Calculated properties

## Sc$_2$NiSi$_2$ (scandium nickel silicide) in C2/m, #12
r2SCAN results
energy of formation: -0.89 eV per atom

## GdRh3C in Pm-3m
r2SCAN results
energy of formation: -0.50 eV per atom

## Ag$_2$SnTe$_2$ (silver tin telluride) in P4/nmm, #129
HSEsol results
energy of formation: -0.18 eV per atom

## tin selenide (SnSe) in I4$_1$/amd, #141
r2SCAN results
energy of formation: -0.43 eV per atom
experimental value: SnSe (Pnma): formation enthalpy = -21.5 kcal/mol (298 K)

## PtAsS in P2$_1$3, #198
r2SCAN results
energy of formation: -0.45 eV per atom

## ottemannite tin sesquisulfide
r²SCAN+rVV10 results
energy of formation: -0.52 eV per atom
experimental value: formation enthalpy = -263.6 kJ/mol, or -0.5464 eV/atom (orthorhombic, 298 K)

## lanthanum diiodide (LaI$_2$) in P$\bar{3}$m1, #164
r²SCAN+rVV10 results
energy of formation: -1.58 eV per atom

## YScSe$_3$ (yttrium scandium selenide) in R3c, #161
r²SCAN+rVV10 results
energy of formation: -2.04 eV per atom

## CaBe$_2$N$_2$ (calcium beryllium nitride) in I4/mcm, #140
HSEsol results
energy of formation: -1.23 eV per atom

## Co$_2$VO$_4$ (cobalt vanadium oxide) in I4$_1$/amd, #141
r²SCAN+rVV10 results
energy of formation: -1.81 eV per atom

## Rb$_2$Ba$_2$Ir$_2$O$_9$ (rubidium barium iridium oxide) in P$\bar{3}$m1, #164
r2SCAN results
energy of formation: -1.66 eV per atom

## BaCaAsH in P-6m2
PBE results
energy of formation: -0.92 eV per atom

## Sc-Re-Zn compound ScReZn in Cmcm, #63
r2SCAN results
energy of formation: -0.29 eV per atom

## Sr$_2$SiS$_4$ in Ama2, #40
r2SCAN results
energy of formation: -1.80 eV per atom

## cubic Laves phase YRh$_2$
r2SCAN results
energy of formation: -0.77 eV per atom
experimental value: formation enthalpy = -196 kJ/mol (by direct-synthesis calorimetry)

## Mg3OCl4 in Ima2
PBE results
energy of formation: -2.00 eV per atom

## Sc$_2$Ir$_4$PtAlB$_2$ in P4/mbm, #127
r2SCAN results
energy of formation: -0.96 eV per atom

## NiBO$_3$ in R$\bar{3}$, #148
r²SCAN+U results
energy of formation: -1.77 eV per atom

## K2FeN2 in I4/mmm
r2SCAN results
energy of formation: 0.29 eV per atom

## LiSnF$_3$ (lithium tin fluoride) in R3m, #160
r2SCAN results
energy of formation: -2.71 eV per atom

## SrCa$_2$Cl$_6$ (strontium calcium chloride) in Immm, #71
r²SCAN+rVV10 results
energy of formation: -2.81 eV per atom

## Be$_3$SbF$_9$ in R3, #146
r²SCAN+rVV10 results
energy of formation: -3.09 eV per atom

## P$_2$O$_2$F$_4$ in P2$_1$, #4
r²SCAN+D4 results
energy of formation: -2.42 eV per atom

## Sr$_5$O$_2$F$_6$ in Cm, #8, no spin
PBE results
energy of formation: -3.46 eV per atom